Experiment gives unstrained BaTiO3 (Pm-3m) a band gap of 3.41 eV (thermal gap from high-temperature equilibrium conductivity (above 600 C), conductivity minimum vs PO2). With HSE, we obtain for cubic BaTiO3 in Pm-3m (+3% biaxial strain in the (001) plane) a calculated smallest valence-to-conduction band gap at the same k-point of 3.035 eV.
Experiment gives unstrained In2Ge2O7 (C2/m) a band gap of 4.43 eV. Calculations on thortveitite-type In2Ge2O7 in C2/m (+1% uniaxial strain along [001]) with GW (G0W0@PBE) yield a calculated smallest valence-to-conduction band gap at the same k-point of 3.697 eV.
Experiment gives unstrained CsCl (Pm-3m) a band gap of 8.3 eV. Calculations on α-CsCl (-0.75% biaxial strain in the (001) plane) with HSE yield a calculated smallest valence-to-conduction band gap at the same k-point of 6.744 eV.
Calculations on MgZn2HgSe4 in Pmm2 (-1% biaxial strain in the (001) plane) with HSE06@PBE yield a calculated smallest valence-to-conduction band gap at the same k-point of 1.523 eV.
Calculations on MgZnSc4O8 (magnesium zinc scandium oxide) in F-43m with PBE0 yield a calculated smallest valence-to-conduction band gap at the same k-point of 6.108 eV.
With HSE06@PBE, we obtain for La1 Na1 O6 Sr1 W1 in F-43m a calculated smallest valence-to-conduction band gap at the same k-point of 4.257 eV.
With AM05, we obtain for YSc4InN6 (yttrium scandium indium nitride) in Cm a calculated smallest valence-to-conduction band gap at the same k-point of 0.498 eV.
With LDA (VWN), we obtain for Ge2 Sc2 Se5 in P-3m1 a calculated smallest valence-to-conduction band gap at the same k-point of 0.716 eV.
Calculations on Ca1 O4 S1 in F-43m (-2% uniaxial strain along [111]) with HSE yield a calculated smallest valence-to-conduction band gap at the same k-point of 6.561 eV.
Calculations on GeSc2TiO6 in R3 with HSE yield a calculated smallest valence-to-conduction band gap at the same k-point of 2.747 eV.
Calculations on NaLaTi2O6 in P4/mmm with GGA-PBE yield a calculated smallest valence-to-conduction band gap at the same k-point of 2.184 eV.
When MgSiO3 (enstatite, Pbca) is measured, the band gap is 8.8 eV (300 K, normal-incidence specular reflectance). With PBE0@PBE, we obtain for akimotoite (MgSiO3) in R-3 a calculated smallest valence-to-conduction band gap at the same k-point of 8.701 eV.